{"compound": "MnBaLiO4", "space_group": "P63", "method": "DFT (PBE)", "net moment [μB per atom]": 0.0}
{"compound": "VMnCuO6", "space_group": "P3", "method": "r2SCAN meta-GGA", "calculated band gap [eV]": 0.4}
{"compound": "GaOHF2", "space_group": "Pna21", "method": "DFT (PBE)", "energy of formation [eV per atom]": -2.0}
{"compound": "BiNa2Rb", "space_group": "Fm-3m", "method": "HSE06 hybrid DFT", "calculated band gap [eV]": 0.4}
{"compound": "HgO2", "space_group": "C2/m", "method": "r²SCAN+rVV10", "volume [Å³ per atom]": 14, "observed": "HgO2 (Pbca): volume 14.62 Å³/atom (diffraction)"}
{"compound": "VI2", "space_group": "Pnnm", "method": "r²SCAN+U+rVV10", "volume [Å³ per atom]": 32}
{"compound": "Co4LiSe4", "space_group": "Pmm2", "method": "r2SCAN meta-GGA", "energy of formation [eV per atom]": -0.4}
{"compound": "LaLiSi2S6", "space_group": "P1", "method": "r2SCAN meta-GGA", "net moment [μB per atom]": 0.0}
{"compound": "rock-salt ZrS", "space_group": "Fm-3m", "method": "r2SCAN meta-GGA", "net moment [μB per atom]": 0.0}
{"compound": "La3C14", "space_group": "C2/m", "method": "r2SCAN meta-GGA", "volume [Å³ per atom]": 12}
{"compound": "V2La3N6", "space_group": "I4/mmm", "method": "r2SCAN meta-GGA", "bulk modulus [GPa]": 163}
{"compound": "LaWN3", "space_group": "C2/m", "method": "r2SCAN meta-GGA", "volume [Å³ per atom]": 21}
{"compound": "RhBiTe", "space_group": "P213", "method": "r²SCAN+rVV10", "volume [Å³ per atom]": 23}
{"compound": "Al2BeS4", "space_group": "P-42m", "method": "r2SCAN meta-GGA", "net moment [μB per atom]": 0.0}
{"compound": "Cu2B2O5", "space_group": "P-1", "method": "r2SCAN meta-GGA", "volume [Å³ per atom]": 10}
{"compound": "Os2PrB2", "space_group": "Fddd", "method": "DFT (PBE)", "volume [Å³ per atom]": 15}
{"compound": "EuLaRbF6", "space_group": "P-62c", "method": "r2SCAN meta-GGA", "calculated least direct gap [eV]": 0.98}
{"compound": "LiAg2F4", "space_group": "I-42m", "method": "r2SCAN meta-GGA", "density [g/cm³]": 4.98, "energy above competing phases [meV/atom]": 74, "cohesive energy [eV/atom]": 3.28}
{"compound": "Mn2O2(SeO4)", "space_group": "C2", "method": "r2SCAN meta-GGA", "density [g/cm³]": 4.57, "energy above competing phases [meV/atom]": 193, "cohesive energy [eV/atom]": 4.30}
{"compound": "α-HfSrSe3", "method": "r²SCAN+rVV10", "energy of formation [eV per atom]": -1.9}
{"compound": "ZnSrSbH", "space_group": "P3m1", "method": "r2SCAN meta-GGA", "volume [Å³ per atom]": 21}
{"compound": "CuCeSe2", "space_group": "P21/c", "method": "r2SCAN meta-GGA", "density [g/cm³]": 6.57, "energy above competing phases [meV/atom]": -27, "cohesive energy [eV/atom]": 4.71}
{"compound": "AuMgP", "space_group": "Pnma", "method": "r2SCAN meta-GGA", "density [g/cm³]": 7.92, "energy above competing phases [meV/atom]": 167, "cohesive energy [eV/atom]": 3.19, "states at Fermi level [per eV per atom]": 0.09}
{"compound": "LaAsOSe2", "space_group": "P21/m", "method": "r2SCAN meta-GGA", "volume [Å³ per atom]": 24}